Computed values

[PBE] LaAlO3 (LAO) [No. 140], under biaxial strain of +2% in the (001) plane (remark: without LO-TO splitting): ω_max(Γ) = 715 cm⁻¹
[PBEsol] ZnMg3O4 [No. 65], under biaxial strain of -1.2% in the (001) plane (remark: without LO-TO splitting): ω_max(Γ) = 570 cm⁻¹
[r²SCAN] InScN2 [No. 123] (remark: without LO-TO splitting): ω_max(Γ) = 523 cm⁻¹
[SevenNet-l3i5 (machine-learned potential)] Fe2PBr [No. 160] (remark: without LO-TO splitting): ω_max(Γ) = 465 cm⁻¹
[EAM (force field)] Cu2Ni2Co [No. 160] (remark: without LO-TO splitting): ω_max(Γ) = 295 cm⁻¹
[SevenNet-0 (machine-learned potential)] zinc-blende GaAs [F-43m] (remark: without LO-TO splitting): ω_max(Γ) = 217 cm⁻¹ [observed: highest zone-centre phonon = 269 cm⁻¹ (far-infrared ellipsometry)]
[PBEsol] phenacite-type germanium nitride, initial structure: P63 (remark: without LO-TO splitting): ω_max(Γ) = 890 cm⁻¹ [observed: Ge3N4 (Fd-3m): highest zone-centre phonon = 856 cm⁻¹ (powder, Raman spectroscopy)]
[MEAM (force field)] Al2NiTi [No. 139], +1.5% axial strain in the [001] direction (remark: doubtful: it relaxed to a cell whose proportions differ from the given one's by over 8%; without LO-TO splitting): ω_max(Γ) = 391 cm⁻¹
[LDA] Bi4KO6I [No. 191] (remark: without LO-TO splitting): ω_max(Γ) = 658 cm⁻¹
[Stillinger-Weber (force field)] ZnCdSe2 [No. 186], under biaxial strain of -1.5% in the (0001) plane (remark: without LO-TO splitting): ω_max(Γ) = 323 cm⁻¹
[r²SCAN] Nb2C (diniobium carbide) [No. 164], under biaxial strain of -0.5% in the (0001) plane (remark: without LO-TO splitting): ω_max(Γ) = 621 cm⁻¹
[PBE+D3(BJ)] Al2SeS [No. 186] (remark: without LO-TO splitting): ω_max(Γ) = 479 cm⁻¹